DFT results

compound, symmetry, case, theory, remark, result, measured
N2Sr2Zn, I4/mmm, "Sc_Sr, 1 in 10", GGA-PBEsol, doubtful, energy of substitution -0.76 eV, -
In3PSb2, I-4m2, -, PET-OMat-S (machine-learned potential), -, volume 33.0 A^3/atom, -
Ni2GeSi, Pmn21, -, DFT-LDA, doubtful: it includes the strain energy of another functional's geometry, E_form -0.47 eV atom⁻¹, -
GeSi3, P3m1, "V_Si^0 (site 6 of 12), 48-atom cell, Si-rich", r2SCAN+rVV10, doubtful: it includes the strain energy of another functional's geometry, defect formation enthalpy ΔHf 3.82 eV, -
Zr3Si2, P4/mbm, "(100) surface, 10.7 Å film", DFT-LDA, -, WF 3.79 eV, -
CGeSi2, P3m1, "V_C^0 (site 1 of 3), 36-atom cell, from the pure elements", DFT-LDA, doubtful: it includes the strain energy of another functional's geometry, defect formation enthalpy ΔHf 0.56 eV, -
Ba2HfRuO6, P4/mmm, "F substituting for O (next to 2 Ru), 8.33% F", r²SCAN, not the ground state, "lattice parameter a 4.123 Å; lattice constant c 8.187 Å; doped-site bond distance d_avg, averaged over the 2 nearest neighbours 2.191 Å; lattice volume change on a per-atom basis 1.480 %", -
D022 VPt3, I4/mmm, "(100) surface, 5.8 Å film", GGA-PBE, -, computed energy band gap 0.00 eV, -
MoSSe, Cm, "Cr substituting for Mo (next to 2 S and 4 Se), 1 in 8", HSE03, doubtful, computed largest Eg near the Fermi energy 1.040 eV; computed energy separation between the highest filled and lowest empty states 1.040 eV, "MoSSe (P3m1): optical gap 1.78 eV (film, 1 layer, 0 K, photoluminescence of the neutral exciton)"
ZrNCl, R-3m, "sheet, 1 layer", r2SCAN+D3(BJ), -, average nearest-neighbor distance 2.338 Å; z_max − z_min of the atomic positions 6.234 Å; lattice parameter a 3.603 Å, -
BrIPb, R3m, -, r2SCAN+rVV10, -, volume 38.7 A^3/atom, -
skippenite (Bi2Se2Te), R-3m, "As substituting for Se, 12.5% As", PBE+D3(BJ), -, "lattice parameter a 4.199 Å; lattice constant c 28.83 Å; doped-site bond distance d_avg, averaged over the 3 nearest neighbours 2.865 Å; lattice volume change on a per-atom basis -1.437 %", -
MoNb2Si6, C222, "(001) facet, 6.5 Å film", GGA-PBEsol, -, computed energy band gap 0.00 eV, -
Zn2SSe, Pmc21, "(010) surface, 13.4 Å film", GGA-PBEsol, -, computed Eg (direct) 1.698 eV, -
Ga2O3, -, "(100) film, about 12 Å thick, with Al for the outermost Ga", GGA-PBEsol, -, E_vac − E_CBM 4.23 eV, -
Cl8HfZr, P2, -, optB88-vdW, -, computed energy band gap 3.41 eV, -
Ge2Si2VW, Amm2, "Ge_V^0, 36-atom cell, from the pure elements", GGA-PBE, -, defect formation enthalpy ΔHf 3.98 eV, -
GeSeSn4Te4, Cm, "Ge_Sn^0 (site 4 of 4), 30-atom cell", LAK, -, computed largest Eg near the Fermi energy 0.273 eV; computed energy separation between the highest filled and lowest empty states 0.273 eV, -
wurtzite CdS, P6_3mc, "(10-10) facet, 14.5 Å film", PBE0@PBE, -, computed energy band gap 2.94 eV, "bulk CdS (hexagonal, P63mc): band gap 2.42 eV"
CdGe2O6Zn, R3, -, HSE, -, computed energy band gap 3.75 eV, -
SiO2, Pna21, "(010) surface, 7.1 Å film", GGA-PBE, -, E_vac − E_CBM 4.33 eV, SiO2 (phase not stated): electron affinity 0.9 eV
PtSe4Sn, P2/m, "freestanding sheet, 2 layers", rVV10, -, E_vac − E_CBM 4.92 eV, -
MgCd3O4, Pm-3m, -, revTPSS, doubtful: it includes the strain energy of another functional's geometry, enthalpy of mixing ΔH_mix from the Fm-3m end members MgO and CdO 93.01 meV per atom, -
N2RuW, P3m1, "N_i^0, 32-atom cell, from the pure elements", GGA-PBE, -, defect formation enthalpy ΔHf 4.83 eV, -